{"formula": "Rb₂LiAlF₆", "sg": "Fm-3m", "xc": "HSE06 hybrid DFT", "calculated least direct gap [eV]": 9.95, "calculated band gap with spin-orbit coupling [eV]": 9.93}
{"formula": "wurtz-stannite Ag₂CdSiS₄", "measured": "band gap = 2.56 eV (powder, diffuse reflectance)", "xc": "HSE06 hybrid DFT", "calculated least direct gap [eV]": 2.20}